Calculations on AgO6ScTi2 (I-42m, no. 121) with PBEsol yield a V/N of 10.7 Å^3/atom.
With PET-MAD-S 1.6 (machine-learned potential), we obtain for aluminium antimonate (P3121, no. 152) a V/N of 15.5 Å^3/atom.
With LAK, we obtain for Au (Fm-3m) a V/N of 19.3 Å^3/atom. Measurements on it find a volume of 16.88 Å³/atom (293 K, diffraction).
Calculations on Mg3O8Zn5 (Pm, no. 6) (ordered Pm structure with 54% unlike-atom pairs) with optB88-vdW yield a V/N of 12.2 Å^3/atom.